First-principles data

| formula | symmetry | system | lab value | method | computed band gap [eV] |
|---|---|---|---|---|---|
| Cd2Cl3 | C2/m | - | - | HSE06 hybrid DFT | 3.09 |
| Ba<sub>2</sub>TiO<sub>3</sub>(TeO<sub>3</sub>) | R3m | - | - | HSE06 hybrid DFT | 3.75 |
| PbCl<sub>2</sub> (lead dichloride) | Fm-3m | - | PbCl2 (Pnma): band gap 4.86 eV (probably a direct gap, at an unstated temperature, from optical spectra, on microcrystals embedded in NaCl) | r2SCAN+rVV10 | 3.75 |
| AlSeCl | Pnma | - | - | DD-RSH-CAM with spin-orbit coupling | 5.70 |
| TlInI<sub>2</sub> | Amm2 | - | - | HSE06 hybrid DFT | 1.97 |
| CdZnGe<sub>2</sub>O<sub>6</sub> | P2<sub>1</sub>/c | - | - | DD-r2SCANH with spin-orbit coupling | 4.86 |
| BaAg<sub>2</sub>Cu<sub>2</sub>S<sub>3</sub> | Cmcm | - | - | HSE06 hybrid DFT | 2.02 |
| NaAuSe | Cmcm | start: r²SCAN | - | GW (G0W0 from r2SCAN) | 3.00 |
| AlAsO<sub>4</sub> (aluminium arsenate) | I4<sub>1</sub>md | - | - | HSE06 hybrid DFT | 2.90 |
| RbK(IO3)2 | R3 | - | - | HSE06 hybrid DFT | 4.06 |